We ran PBE+D3(BJ) on Sc substituting for Hf in HfS3 in P21/m (under +1.5% of biaxial strain in the (001) plane, 1 in 8) and found that its a is 5.121 Å, its length of lattice vector b is 3.626 Å, its unit-cell parameter c is 8.793 Å, its average distance from the impurity site to the 8 nearest atoms is 2.653 Å and its relative variation of the volume per atom is -0.143 %.
We ran PET-OMat-S (machine-learned potential) on a (11-20)-oriented surface of EuGe2-type SrGe2 (4.1 Å film) (remark: doubtful) and found that its E_surf is 0.62 J/m².
We ran DFT (LDA) on a 2D sheet of TaMo3Se8 in Cm (2 layers) and found that its computed E_gap is 0.00 eV.
When PtMo3Te4Se4 in Pm is calculated with r2SCAN+rVV10, the density of states N(E) averaged over approximately EF ± 0.4 eV is 0.336 states/eV per atom.
We ran vdW-DF-cx on trigonal Y2O2S (remark: doubtful: it includes the strain energy of another functional's geometry) and found that its ΔEf is -3.51 eV per atom.
We ran DFT-PBE on Ag3Zn7 in P3m1 and found that its a is 2.896 Å and its unit-cell parameter c is 21.86 Å.
When Sn replacing In (SnIn) in Sc4InN5 in I4/m (1 in 4) is calculated with MS2, the computed widest DOS gap near the Fermi level EF is 1.201 eV and the computed HOMO-LUMO energy gap ΔEHL is 0.000 eV.
We ran DFT-PBEsol on a neutral missing Si atom (VSi) (6-fold site) in Ge3Si3N8 in Imm2 (28-atom cell, from the pure elements) (remark: doubtful: it includes the strain energy of another functional's geometry) and found that its energy of formation is 8.54 eV.
We ran DFT-HSE06 on a 2D sheet of CrSiTe3 in R-3 (3 layers) and found that its maximum local spin moment is 3.485 μB.
When HfWO5 in Pmc21 is calculated with MACE-MPA-0 (machine-learned potential), the bulk modulus K is 35 GPa.
When a 2D sheet of CrNbS2Se2 in P2/m (2 layers) is calculated with rev-vdW-DF2, the mean nearest-neighbour (NN) spacing is 2.429 Å, the vertical distance between the top and bottom atoms is 9.330 Å and the average spacing between neighboring layers is 5.981 Å.
We ran PBE+D3(BJ) on AlCl3 in C2/m and found that its hole effective mass (harmonic mean over directions) is 1.538 mₑ.
When the (100) surface of YMnAl in P4/nmm (4.2 Å film) is calculated with PET-OMat-S (machine-learned potential), the E_surf is 1.27 J/m².
As measured, C (graphene, P63/mmc) has a work function of 4.5 eV (monolayer, UPS). We ran DFT-HSE06 on a 2D sheet of hexagonal graphite (C) (2 layers) (remark: doubtful) and found that its work function is 4.34 eV.
When the (001) surface of rock-salt ScSb in Fm-3m (11.8 Å film) is calculated with DFT-PBEsol, the work function is 4.23 eV.
We ran DFT-PBE on P replacing C (PC) (next to 3 Hf and 3 Ti) in Hf3TiC4 in R-3m (1 in 16) and found that its ΔE_sub is 0.21 eV.